Simulation summary

ZrNbCN (space group P3m1, No. 156)
functional: LDA
mean density of states in a window of roughly ±0.2 eV centred on E<sub>F</sub>: 0.202 states/eV per atom
avg. Fermi velocity v<sub>F</sub>: 4.891 10⁵ m/s

B2 CdAg
functional: LAK
mean density of states in a window of roughly ±0.2 eV centred on E<sub>F</sub>: 0.266 states/eV per atom
avg. Fermi velocity v<sub>F</sub>: 14.69 10⁵ m/s
Hill shear modulus: 16.50 GPa
VRH Young's modulus: 45.37 GPa
elastic stiffness constant C<sub>11</sub>: 64.73 GPa
elastic stiffness constant C<sub>12</sub>: 58.08 GPa

antiperovskite Ni<sub>3</sub>InN
functional: PBEsol
mean density of states in a window of roughly ±0.2 eV centred on E<sub>F</sub>: 0.396 states/eV per atom
Hill shear modulus: 73.69 GPa
VRH Young's modulus: 198.0 GPa
elastic stiffness constant C<sub>11</sub>: 332.3 GPa
elastic stiffness constant C<sub>12</sub>: 149.4 GPa
elastic stiffness constant C<sub>44</sub>: 63.76 GPa

Nb<sub>3</sub>ZrN<sub>4</sub> (space group P-6m2, No. 187), lattice fixed to that of Hf<sub>3</sub>ZrN<sub>4</sub>
functional: optB88-vdW
mean density of states in a window of roughly ±0.2 eV centred on E<sub>F</sub>: 0.352 states/eV per atom

L12 Zr<sub>3</sub>Al, at 2 gigapascals
functional: PBEsol
mean density of states in a window of roughly ±0.2 eV centred on E<sub>F</sub>: 0.705 states/eV per atom
avg. Fermi velocity v<sub>F</sub>: 3.510 10⁵ m/s
polarization-averaged intraband plasma energy: 3.879 eV
ρ<sub>0λ</sub> averaged over transport directions: 14.23 10⁻¹⁶ Ω m²

LiAg2Si (space group Fm-3m)
functional: WC
mean density of states in a window of roughly ±0.2 eV centred on E<sub>F</sub>: 0.237 states/eV per atom
avg. Fermi velocity v<sub>F</sub>: 11.11 10⁵ m/s

CsCl-type TaMo
functional: PBEsol
mean density of states in a window of roughly ±0.2 eV centred on E<sub>F</sub>: 0.580 states/eV per atom
avg. Fermi velocity v<sub>F</sub>: 8.098 10⁵ m/s
polarization-averaged intraband plasma energy: 8.195 eV
ρ<sub>0λ</sub> averaged over transport directions: 6.643 10⁻¹⁶ Ω m²

InBP<sub>2</sub> (space group R-3m, No. 166)
functional: PBE
mean density of states in a window of roughly ±0.2 eV centred on E<sub>F</sub>: 0.370 states/eV per atom
avg. Fermi velocity v<sub>F</sub>: 9.203 10⁵ m/s

L12 Pt<sub>3</sub>Zn
functional: PBE
mean density of states in a window of roughly ±0.2 eV centred on E<sub>F</sub>: 0.911 states/eV per atom
avg. Fermi velocity v<sub>F</sub>: 4.253 10⁵ m/s

B2 SrCd, [001], [110] shear strain component = +2.25%
functional: PBEsol
mean density of states in a window of roughly ±0.2 eV centred on E<sub>F</sub>: 0.683 states/eV per atom
avg. Fermi velocity v<sub>F</sub>: 5.744 10⁵ m/s
E<sub>strained</sub> − E<sub>unstrained</sub>: 1.072 meV per atom
shearing stress (τ): 0.497 GPa

HfNbC2 (space group P4/mmm)
functional: optB86b-vdW
mean density of states in a window of roughly ±0.2 eV centred on E<sub>F</sub>: 0.307 states/eV per atom
avg. Fermi velocity v<sub>F</sub>: 6.897 10⁵ m/s

face-centered cubic Au
functional: PBE
mean density of states in a window of roughly ±0.2 eV centred on E<sub>F</sub>: 0.294 states/eV per atom
avg. Fermi velocity v<sub>F</sub>: 13.12 10⁵ m/s

hexagonal HfB<sub>2</sub>, at 2.5 gigapascals
functional: PBE
mean density of states in a window of roughly ±0.2 eV centred on E<sub>F</sub>: 0.099 states/eV per atom
polarization-averaged intraband plasma energy: 4.750 eV
intraband plasma energy for polarisation parallel to the basal plane: 4.819 eV
c-axis Drude plasma frequency: 4.608 eV
ρ<sub>0λ</sub> averaged over transport directions: 21.43 10⁻¹⁶ Ω m²
basal-plane resistivity scaling figure of merit (ρ<sub>0λ</sub>): 20.88 10⁻¹⁶ Ω m²

Hg<sub>2</sub>S (space group Pn-3m, No. 224)
functional: r²SCAN
remark: doubtful
mean density of states in a window of roughly ±0.2 eV centred on E<sub>F</sub>: 0.700 states/eV per atom

CaF2-type PtAl<sub>2</sub>, at 3 gigapascals
functional: PBEsol+SOC
mean density of states in a window of roughly ±0.2 eV centred on E<sub>F</sub>: 0.385 states/eV per atom
avg. Fermi velocity v<sub>F</sub>: 9.593 10⁵ m/s

WP (space group P-6m2, No. 187)
functional: PBE
mean density of states in a window of roughly ±0.2 eV centred on E<sub>F</sub>: 0.377 states/eV per atom
avg. Fermi velocity v<sub>F</sub>: 6.877 10⁵ m/s

rock-salt ZrN, (001) in-plane biaxial strain of +3.6%
functional: PBE
mean density of states in a window of roughly ±0.2 eV centred on E<sub>F</sub>: 0.354 states/eV per atom
avg. Fermi velocity v<sub>F</sub>: 9.527 10⁵ m/s
polarization-averaged intraband plasma energy: 8.325 eV
intraband plasma energy for polarisation parallel to the basal plane: 8.149 eV
c-axis Drude plasma frequency: 8.667 eV
ρ<sub>0λ</sub> averaged over transport directions: 6.999 10⁻¹⁶ Ω m²
measured: ZrN (Fm-3m): plasma energy 7.66 eV (film, 295 K, Drude-Lorentz fit to published optical spectra), plasma energy 7.35 eV (film, 295 K, Drude-Lorentz fit to published optical spectra)

RhNiAl2 (space group P4/mmm)
functional: PBEsol
mean density of states in a window of roughly ±0.2 eV centred on E<sub>F</sub>: 0.419 states/eV per atom
avg. Fermi velocity v<sub>F</sub>: 4.629 10⁵ m/s
Hill shear modulus: 85.96 GPa
VRH Young's modulus: 224.2 GPa
elastic stiffness constant C<sub>11</sub>: 266.7 GPa
elastic stiffness constant C<sub>12</sub>: 146.6 GPa

TiW<sub>7</sub> (space group Im-3m, No. 229)
functional: r²SCAN
remark: doubtful
mean density of states in a window of roughly ±0.2 eV centred on E<sub>F</sub>: 0.361 states/eV per atom

antifluorite Ir<sub>2</sub>P
functional: PBE
mean density of states in a window of roughly ±0.2 eV centred on E<sub>F</sub>: 0.306 states/eV per atom
avg. Fermi velocity v<sub>F</sub>: 9.747 10⁵ m/s
Hill shear modulus: 94.58 GPa
VRH Young's modulus: 255.0 GPa
elastic stiffness constant C<sub>11</sub>: 588.4 GPa
elastic stiffness constant C<sub>12</sub>: 125.6 GPa

beta-Sn, at 4 gigapascals
functional: PW91
mean density of states in a window of roughly ±0.2 eV centred on E<sub>F</sub>: 0.465 states/eV per atom
avg. Fermi velocity v<sub>F</sub>: 13.01 10⁵ m/s
polarization-averaged intraband plasma energy: 9.217 eV
intraband plasma energy for polarisation parallel to the basal plane: 9.510 eV
c-axis Drude plasma frequency: 8.603 eV
ρ<sub>0λ</sub> averaged over transport directions: 8.293 10⁻¹⁶ Ω m²

AuLi (space group P6<sub>3</sub>/mmc, No. 194)
functional: WC
mean density of states in a window of roughly ±0.2 eV centred on E<sub>F</sub>: 0.242 states/eV per atom

WC-type NbN (space group P-6m2), +2% uniaxial strain along [11-20]
functional: LDA
mean density of states in a window of roughly ±0.2 eV centred on E<sub>F</sub>: 0.121 states/eV per atom
polarization-averaged intraband plasma energy: 1.842 eV
ρ<sub>0λ</sub> averaged over transport directions: 52.61 10⁻¹⁶ Ω m²
E<sub>strained</sub> − E<sub>unstrained</sub>: 6.832 meV per atom
uniaxial stress (+ tensile, − compressive): 10.01 GPa
measured: NbN (Fm-3m): plasma energy 9.15 eV (film, Drude-Lorentz fit to a published dielectric function)

L12 YPt3 (space group Pm-3m), -1% biaxial strain in the (001) plane
functional: r²SCAN
mean density of states in a window of roughly ±0.2 eV centred on E<sub>F</sub>: 0.663 states/eV per atom
avg. Fermi velocity v<sub>F</sub>: 4.255 10⁵ m/s
polarization-averaged intraband plasma energy: 5.036 eV
intraband plasma energy for polarisation parallel to the basal plane: 5.064 eV
c-axis Drude plasma frequency: 4.979 eV
ρ<sub>0λ</sub> averaged over transport directions: 10.82 10⁻¹⁶ Ω m²